1. Rb3Rh2I9 (space group P63/mmc), start: r²SCAN: G₀W₀@r2SCAN lowest direct QP gap from one-shot GW starting from r2SCAN 2.42 eV, G₀W₀/r²SCAN gap difference Eg(direct) − Eg(fundamental) 0.03 eV
2. Sr2GaNbO6 (space group I4/m), start: r²SCAN: G₀W₀@r2SCAN lowest direct QP gap from one-shot GW starting from r2SCAN 5.46 eV, G₀W₀/r²SCAN gap difference Eg(direct) − Eg(fundamental) 0.00 eV; vs experimental value: band gap 3.8 eV (powder, diffuse reflectance)
3. Th2Te3Se3 (space group Pm), start: r²SCAN: G₀W₀@r2SCAN lowest direct QP gap from one-shot GW starting from r2SCAN 1.43 eV, G₀W₀/r²SCAN gap difference Eg(direct) − Eg(fundamental) 0.15 eV
4. monoclinic Ca₃CdMgO₅ (space group Cm, no. 8), start: r²SCAN: G₀W₀@r2SCAN lowest direct QP gap from one-shot GW starting from r2SCAN 5.16 eV, G₀W₀/r²SCAN gap difference Eg(direct) − Eg(fundamental) 0.52 eV